First-principles data

Formula & Space group & System & Method & Remark & Result & experimental value \\
\hline
cubic SnSe$_2$O$_6$ & No. 205 & - & r2SCAN & - & lattice parameter a 8.231 angstrom; ρ 4.439 g/cm^3; average nearest-neighbour interatomic distance 1.751 angstrom & a = 8.172 Å (single crystal, single-crystal X-ray diffraction), density 4.534 g/cm³ (α, cubic, single crystal, calculated from X-ray cell) \\
orthorhombic WMo & No. 65 & (010)-plane biaxial strain: -2% & PBE & - & frequency of the lowest Γ-point optical mode (negative values denote imaginary frequencies) 157.1 1/cm & - \\
orthorhombic TaNbN$_2$ & No. 44 & - & r2SCAN & - & cell volume per atom 10.8 Å^3/atom & - \\
monoclinic TaMo$_3$S$_5$Te$_3$ & No. 6 & ε$_{biax}$ = -3.6% in the (001) plane, all other strains zero & r²SCAN+rVV10 & - & computed band gap 0.00 eV & - \\
V2H & C2/m & +1.5% biaxial strain in the (001) plane & PET-MAD-S 1.6 (machine-learned potential) & - & cell volume per atom 9.6 Å^3/atom & - \\
Pb2TlNbO6 & Amm2 & - & r2SCAN & doubtful: it includes the strain energy of another functional's geometry & formation enthalpy -1.71 eV atom⁻¹ & - \\
C54 TiSi$_2$ & - & -2% axial strain in the [001] direction & PBE & - & computed band gap 0.00 eV & unstrained TiSi2 (face-centred orthorhombic, Fddd): band gap 0 eV (a metal, no gap) \\
cubic ZrO$_2$ & No. 225 & - & PBEsol & - & elastic stiffness c44 81.19 GPa; Poisson's ratio (Hill) 0.291; longitudinal wave velocity of the polycrystalline aggregate 8.184 km/s; polycrystalline transverse sound velocity 4.443 km/s; Debye temperature from elastic constants 666.4 K & C44 60 GPa (cubic, single crystal, Y2O3-stabilised, 4-20 wt% Y2O3), Poisson's ratio 0.31 (cubic, 298 K); ZrO2 (phase not stated): longitudinal speed of sound 7020 m/s, or 7.02 km/s (ceramic, sample density 5.70 g/cm3), transverse speed of sound 3660 m/s (ceramic, sample density 5.70 g/cm3) \\